Simulation summary

As measured, ZnS (F-43m) has an electronic permittivity of 5.14 (zincblende) and a refractive index of 2.364 (at 600 nm, minimum deviation in a prism). As measured, ZnS (wurtzite, P63mc) has a size of the birefringence of 0.02. DFT-PBEsol gives zinc-blende ZnS [F-43m] a direction-averaged optical dielectric constant of 6.063, a n∞ (orientational average) of 2.462 and a signed birefringence (nε − nω) of 0.000.
DFT-PBE gives Hf3Ge3N8 [R3] (remark: doubtful) a direction-averaged optical dielectric constant of 6.766 and a n∞ (orientational average) of 2.601.
When AlSb (F-43m) is measured, the electronic permittivity is 10.24 (zincblende, from refractive index). DFT-r2SCAN gives AlSb [F-43m] a direction-averaged optical dielectric constant of 10.21.
When AlN (P63mc) is measured, the electronic permittivity is 4.6 and the refractive index is 2.1 (infrared). DFT (LDA) gives w-AlN a direction-averaged optical dielectric constant of 4.504, a n∞ (orientational average) of 2.122 and a signed birefringence (nε − nω) of 0.052.